First-principles data

Task: estimate the MACE-MPA-0 (machine-learned potential) result for Ba-122 (Ba122) (biaxial ε_∥ = +2.4%, (001) plane).
Answer: volume 19.9 Å³ per atom
As measured, unstrained BaFe2As2 (I4/mmm) has a volume of 20.43 Å³/atom (293 K, diffraction).

Q: What does Stillinger-Weber (force field) give for ordered ZnSe0.5Te0.5 (No. 156)?
A: The volume is 25.6 Å³ per atom.

Q: What does PW91 give for ordered InP0.5As0.5 (No. 8)?
A: The volume is 28.0 Å³ per atom.

Q: What does PBE give for Sn2SbTaO6 (I4/m)?
A: The volume is 14.7 Å³ per atom.

Q: What does MACE-MPA-0 (machine-learned potential) give for Sr7CaZr8O24 (Pm-3m)?
A: The volume is 14.7 Å³ per atom.

Task: estimate the LDA result for YAlN2 (No. 141).
Answer: volume 11.5 Å³ per atom

Task: estimate the PBE result for ordered Sn0.2Si0.8 (No. 8) (biaxial ε_∥ = +0.5%, (010) plane).
Answer: volume 23.3 Å³ per atom

Task: estimate the LDA result for Pb5C3Ge2 (No. 119) (under 3 GPa pressure).
Answer: volume 22.0 Å³ per atom

Task: estimate the PET-OMAD-S (machine-learned potential) result for ordered Sc0.5In0.5N (No. 166).
Answer: volume 11.8 Å³ per atom

Q: What does PBE give for ordered Mg0.5Zn0.5O (No. 156)?
A: The volume is 12.3 Å³ per atom.

Task: estimate the TPSS result for Zn4S2SeTe (Pmm2) (-3% biaxial strain in the (010) plane).
Answer: volume 21.8 Å³ per atom

Task: estimate the PET-OMAD-S (machine-learned potential) result for ordered W0.5Mo0.5B2 (No. 166).
Answer: volume 9.0 Å³ per atom

Task: estimate the PET-OMat-S (machine-learned potential) result for potassium metaborate (No. 227).
Answer: volume 10.4 Å³ per atom
Measurements on KBO2 (R-3c) find a volume of 14.37 Å³/atom (diffraction).

Task: estimate the WC result for Sr2TiSnO6 (P4/mmm) (at 8 GPa).
Answer: volume 12.2 Å³ per atom

Q: What does PBEsol give for Mg2CdCaSe4 (No. 8) (biaxial ε_∥ = +2%, (001) plane)?
A: The volume is 29.0 Å³ per atom.

Q: What does r2SCAN+D3(BJ) give for BiSbTe3 (No. 160)?
A: The volume is 33.8 Å³ per atom.

Q: What does PBE+D3 give for InBP2 (No. 160)?
A: The volume is 18.2 Å³ per atom.

Q: What does MACE-MPA-0 (machine-learned potential) give for HfZr2VN4 (No. 99) (biaxial ε_∥ = +1%, (001) plane)?
A: The volume is 11.6 Å³ per atom.

Q: What does PBEsol give for lutetium nickel borocarbide (No. 139) (biaxial ε_∥ = +3%, (001) plane)?
A: The volume is 10.6 Å³ per atom.

Q: What does SevenNet-l3i5 (machine-learned potential) give for sarcopside-type Ni3P2O8 (P21/c) (at 6 GPa)?
A: The volume is 10.4 Å³ per atom.
When Ni3P2O8 (P21/c) at ambient pressure is measured, the volume is 10.65 Å³/atom (diffraction).

Q: What does MACE-MPA-0 (machine-learned potential) give for Ga2AlInO6 (No. 146)?
A: The volume is 10.4 Å³ per atom.

Q: What does LDA give for pyrochlore bismuth ruthenate (biaxial ε_∥ = +1%, (001) plane)?
A: The volume is 12.1 Å³ per atom.

Task: estimate the PBEsol result for W3Ge2Si4 (No. 139).
Answer: volume 13.9 Å³ per atom

Q: What does PET-MAD-S 1.6 (machine-learned potential) give for InGaO3 (No. 155) (biaxial ε_∥ = -2%, (0001) plane)?
A: The volume is 10.9 Å³ per atom.
Measurements on unstrained InGaO3 (P63/mmc) find a volume of 11.42 Å³/atom (diffraction).